First-principles data

Crystal  Space group  Case  experiment  Functional  Remark  V/N [A^3/atom]
TiSO5  No. 62  -  volume = 12.95 Å³/atom (298 K, diffraction)  PET-OMAD-S (machine-learned potential)  -  13.7
ZnMgTe2  No. 156  -1.2% biaxial strain in the (0001) plane  -  GGA-PBEsol  -  30.0
AlGa2N3  No. 156  -  -  PET-MAD-S 1.6 (machine-learned potential)  -  11.1
LiZn2O3  C2/c  -1.6% uniaxial strain along [010]  -  GGA-PBEsol  -  9.1
GaK2BO4  No. 216  at 5 GPa  -  GGA-PBEsol  -  13.0
Nb5TaN6  No. 189  +0.8% biaxial strain in the (0001) plane  -  LDA  -  10.6
NbHfO4  No. 166  -  -  GGA-PBE  -  10.8
TiN  -  at 3 GPa  TiN (Fm-3m) at ambient pressure: volume = 9.49 Å³/atom (diffraction)  GFN1-xTB (tight binding)  -  9.1
GaInY2O6  No. 146  -  -  GGA-PBEsol  -  12.7
Sn3Cu2Au  No. 8  -  -  r²SCAN+D3(BJ)  -  19.7
GeSc2Te4  No. 119  -  -  PET-MAD-S 1.6 (machine-learned potential)  -  29.5
PbCd5Te6  No. 12  -  -  r²SCAN  -  29.1
Sr2SbNbO6  No. 123  -  -  r²SCAN  -  14.2
NbTiCa2O6  No. 123  -  -  r²SCAN  -  12.2
NbHf2Sc  No. 25  -  -  GGA-PBE  -  21.6
Ti3NbO8  No. 21  -1% biaxial strain in the (001) plane  -  GGA-PBE  -  12.0
Ru2NbZrSi2  No. 6  -2% uniaxial strain along [100]  -  PET-MAD-S 1.6 (machine-learned potential)  -  15.1
GeSiO4  Cmmm  -  -  vdW-DF2  -  9.4
AlGa2InP4  No. 160  -  -  PET-MAD-S 1.6 (machine-learned potential)  -  21.6
B2 PdAl  -  +1.6% uniaxial strain along [110]  -  MEAM (force field)  -  13.3
BeNi  Pm-3m  -  -  GGA-PBEsol  -  8.7
SrMgSeTe  R3m  -  -  GGA-PBEsol  -  27.6
AlSc2N3  No. 71  -  -  CHGNet 0.3.0 (machine-learned potential)  -  10.5
CuInH2O2  No. 115  at 8 GPa  -  PBE+D3(BJ)  -  9.9
Fe3Pt2Pd3Ni4  P2/m  -  -  PET-OMat-S (machine-learned potential)  -  13.2
ThSbTe  No. 129  -  -  AM05  -  28.9
Sn2FeNaO6  No. 15  -0.8% biaxial strain in the (001) plane  -  r²SCAN  not the ground state  13.7
MnRbCs2F7  No. 127  -  -  PBE+U  -  20.5
Hg3Zn3BeS7  No. 160  -  -  GGA-PBE  -  22.5
W4TaGeSi9  No. 107  +1% biaxial strain in the (001) plane  -  GGA-PBE  -  14.3
MoIrO5  No. 38  -  -  r²SCAN  -  13.1
NiAgCo2  P4mm  -  -  SevenNet-0 (machine-learned potential)  -  12.5